Calculated properties

## Sn5Si9 [R3m]
PET-OMAD-S (machine-learned potential) results
bulk modulus B: 62 GPa

## rhombohedral Mg₆As₃Bi [R3̄m], +0.75% equibiaxial strain in (0001)
PET-OMat-S (machine-learned potential) results
strain-induced change in total energy: 0.470 meV atom⁻¹
average in-plane stress (σ_xx + σ_yy)/2 (tensile > 0): 0.394 GPa

## orthorhombic HfZr₂N₃ [Immm], -1% equibiaxial strain in (100)
PBEsol results
density of states within about 0.2 eV of the Fermi energy: 0.313 states/eV per atom
strain-induced change in total energy: 4.108 meV atom⁻¹
average in-plane stress (σ_xx + σ_yy)/2 (tensile > 0): -5.715 GPa

## tetragonal Ca₂TiSnO₆ [P4/mmm]
rigid-ion Morse (force field) results
Hill shear modulus: 99.33 GPa
isotropic Young's modulus in the Voigt–Reuss–Hill (VRH) scheme: 248.6 GPa
elastic stiffness coefficient c11: 301.8 GPa
elastic stiffness coefficient c12: 96.35 GPa
elastic stiffness coefficient c13: 98.91 GPa
elastic stiffness coefficient c33: 308.7 GPa

## orthorhombic PtGe, +1.6% equibiaxial strain in (001)
r2SCAN results
average volume per atom: 17 A^3/atom
expt.: unstrained PtGe (Pnma): volume 16.08 Å³/atom (diffraction)

## monoclinic IrPtGeSi [Pm]
r2SCAN results
density of states within about 0.2 eV of the Fermi energy: 0.131 states/eV per atom

## thortveitite-type Mg₂As₂O₇, uniaxial [100] strain of +0.8%
HSE06@PBE results
calculated E_g: 5.1 eV

## rhombohedral In₃AlP₂As₂ [R3m], at the lattice parameters of Ga₃AlP₂As₂
TPSS results
calculated E_g^dir: 1.352 eV

## rhombohedral Sc₃InN₄ [R3̄m], -0.8% equibiaxial strain in (0001)
PBE results
average electron effective mass: 0.42 m0

## hexagonal ZrP [P6₃/mmc]
RPBE results
formation energy from the elements: -1.4 eV per atom

## wurtzite GaAs
r2SCAN results
hole effective mass (harmonic mean over directions): 0.139 m0
expt.: GaAs (F-43m): hole mass 0.5 m_e (298 K)

## SnCdS2 [P4/mmm], +2% uniaxial strain along [100]
r2SCAN results
length of lattice vector c: 5.608 angstrom
D_calc: 5.469 g/cm3
⟨d_NN⟩: 2.804 angstrom
shortest Sn–neighbor distance in the first coordination shell: 2.804 angstrom
maximum first-shell bond length around tin: 2.828 angstrom
mean transverse strain ε_trans: -0.666 %

## trigonal Zn₂SeTe [P3m1]
r2SCAN results
hole effective mass (harmonic mean over directions): 0.312 m0

## cubic MnCoCuPb [F4̄3m]
PBEsol results
average volume per atom: 14 A^3/atom

## SnSSe [P3m1], +1.2% biaxial strain in the (0001) plane
r2SCAN+D3(BJ) results
average volume per atom: 25 A^3/atom

## cubic Zr₄Co₇Ge₆ [Im3̄m]
PBE results
density of states within about 0.4 eV of the Fermi energy: 0.508 states/eV per atom

## S-MgCuAl₂
r2SCAN results
calculated E_g: 0.0 eV

## Mn2Fe2Ni [Fmm2]
PET-OMat-S (machine-learned potential) results
remark: without LO-TO splitting
maximum zone-center phonon frequency (no LO-TO splitting): 295 1/cm

## orthorhombic Cu₂GaAlO₄ [Pnnm], -1.5% equibiaxial strain in (001)
PBEsol results
strain-induced change in total energy: 6.987 meV atom⁻¹
average in-plane stress (σ_xx + σ_yy)/2 (tensile > 0): -6.979 GPa

## cubic CsCdCl₃
PET-OMat-S (machine-learned potential) results
bulk modulus B: 29 GPa

## monoclinic TlInN₂ [Cm], +3% shear, axes [001] and [010]
PBEsol results
⟨d_NN⟩: 2.172 angstrom
shortest N–neighbor distance in the first coordination shell: 2.148 angstrom
maximum first-shell bond length around nitrogen: 2.245 angstrom

## Sr2HfTiO6 [Amm2], -1.6% biaxial strain in the (010) plane
PBEsol results
lattice parameter along the a axis: 7.793 angstrom
lattice constant b: 5.758 angstrom
length of lattice vector c: 5.646 angstrom
D_calc: 6.523 g/cm3
⟨d_NN⟩: 2.060 angstrom
shortest Sr–neighbor distance in the first coordination shell: 2.617 angstrom

## trigonal HfTiS₄ [P3̄m1], +1% equibiaxial strain in (0001)
r2SCAN+D3(BJ) results
strain-induced change in total energy: 2.028 meV atom⁻¹
average in-plane stress (σ_xx + σ_yy)/2 (tensile > 0): 1.748 GPa

## MgSiO3 [Cm], -0.75% biaxial strain in the (100) plane
SevenNet-0 (machine-learned potential) results
remark: doubtful: it relaxed to a cell whose proportions differ from the given one's by over 8%
strain-induced change in total energy: 0.813 meV atom⁻¹
average in-plane stress (σ_xx + σ_yy)/2 (tensile > 0): -1.653 GPa